{"formula": "FePd", "sg": "P2/m", "xc": "r2SCAN meta-GGA", "calculated band gap [eV]": 0.00}
{"formula": "perovskite SnCaO3", "xc": "DD-r²SCANH with spin-orbit coupling", "calculated band gap [eV]": 5.49, "experiment": "band gap 4.4 eV (orthorhombic perovskite)"}
{"formula": "BaSr2Mg2Cu2P4", "sg": "P-3m1", "xc": "HSE06 hybrid DFT", "calculated band gap [eV]": 0.69}
{"formula": "Li2GaBS4", "sg": "Pc", "xc": "HSE06 hybrid DFT", "calculated band gap [eV]": 4.38}
{"formula": "WZn3N4", "sg": "P63mc", "xc": "HSE06 hybrid DFT", "calculated band gap [eV]": 3.93, "experiment": "WZn3N4 (Pmn21): band gap 4.0 eV (powder, diffuse reflectance)"}
{"formula": "Bi2OS2", "sg": "P4/nmm", "xc": "G0W0 with spin-orbit coupling", "calculated band gap [eV]": 0.76, "experiment": "band gap 0.99 eV (tetragonal layered, CeOBiS2 type, powder, diffuse reflectance)"}
{"formula": "Zn3BaO4", "sg": "P21/m", "xc": "HSEsol", "calculated band gap [eV]": 3.24}
{"formula": "Sr4HfO6", "sg": "R-3c", "xc": "HSE06 hybrid DFT", "calculated band gap [eV]": 5.37}
{"formula": "Ni4MnRe2As4TeO26", "sg": "P3", "xc": "r²SCAN+U+rVV10", "calculated band gap [eV]": 2.50}
{"formula": "GdNaSi2N4", "sg": "I-4", "xc": "HSE06 hybrid DFT", "calculated band gap [eV]": 4.75}
{"formula": "Nb2CaSe4", "sg": "Pbcn", "xc": "HSE06 hybrid DFT", "calculated band gap [eV]": 1.11}
{"formula": "CuAlS2", "sg": "Pmc21", "xc": "HSE06 hybrid DFT", "calculated band gap [eV]": 2.97, "experiment": "CuAlS2 (I-42d): band gap 3.5 eV (optical absorption and thermoreflectance)"}
{"formula": "KSr2C2N4", "sg": "P3m1", "xc": "r²SCAN+rVV10", "calculated band gap [eV]": 0.00}
{"formula": "Ti16Lu15PbO56", "sg": "Cm", "xc": "HSE06 hybrid DFT", "calculated band gap [eV]": 2.80}
{"formula": "Ir3Os3ReH6", "sg": "P63/m", "xc": "r2SCAN meta-GGA", "calculated band gap [eV]": 0.00}
{"formula": "Be2MgP2", "sg": "P-3m1", "xc": "HSE06 hybrid DFT", "calculated band gap [eV]": 1.28}